Calculations on SrPtTeO₆ (P312) with r2SCAN yield a mean electron mass of 2.54 m_e.
With PET-OMat-S (machine-learned potential), we obtain for Ag₂Cu₄Pd₃Sn₃ (P3m1) a volume of 16 Å³/atom.
Calculations on MnWCo₃ (Cc) with HISS yield a calculated band gap of 0.0 eV.
With PBEsol, we obtain for PbMgSn₂S₄ (Cmmm) (keeping the PbMgSn₂Se₄ lattice) a bulk modulus of 38 GPa.
Calculations on AgInTe2 (P3m1) (+1.6% biaxial strain in the (0001) plane) with MACE-MPA-0 (machine-learned potential) yield an energy relative to the unstrained cell of 3.288 meV/atom and a mean in-plane stress, positive in tension of 0.913 GPa.
Calculations on SC16 GaAs (Pa-3) (-1% uniaxial strain parallel to [110]) with GFN1-xTB (tight binding) yield a volume of 22 Å³/atom. As measured, unstrained GaAs (F-43m) has a volume of 22.59 Å³/atom (diffraction).
Calculations on Pd₄Ag₂ZnGa (P4/mmm) with PBEsol yield a density of states within about 0.2 eV of the Fermi level of 0.276 states/eV per atom, a shear modulus (Hill average) of 55.66 GPa, a Young's modulus (Hill average) of 149.7 GPa, an elastic constant C11 of 226.6 GPa, an elastic constant C12 of 111.0 GPa and an elastic constant C13 of 144.1 GPa.
Calculations on RbVBr₆ (F-43m) (+4.5% uniaxial strain parallel to [001]) with r2SCAN yield an energy relative to the unstrained cell of 1.156 meV/atom and a uniaxial stress, positive in tension of 0.266 GPa.
Calculations on TaCo3 (I4/mmm) (on the lattice of TaIr3) with vdW-DF-cx yield a net moment of 0.6 μB/atom.
Calculations on CoNiMn₂ (P-6m2) with MACE-MPA-0 (machine-learned potential) yield a bulk modulus of 173 GPa.
Calculations on ordered LaScHf₀.₅Zr₀.₅Pt₂ (C222) ([100]–[001] shear strain: +2.25%) with r2SCAN+SOC yield a density of states within about 0.2 eV of the Fermi level of 0.811 states/eV per atom.
With r2SCAN, we obtain for Cu₂SO₃ (P2₁/c) (+0.8% isotropic strain within the (010) plane) a lattice constant a of 4.275 Å, a lattice constant b of 7.228 Å, a lattice constant c of 9.554 Å, a density of 4.979 g/cm³, a mean distance to the nearest neighbour of 1.707 Å and a shortest distance from S to its first shell of neighbours of 1.520 Å.